CeRhC2 (P43): calculated and measured properties

Volume
- experiment: 14.69 Å³/atom (diffraction)
- calculated, r2SCAN meta-GGA: 14.71 Å³/atom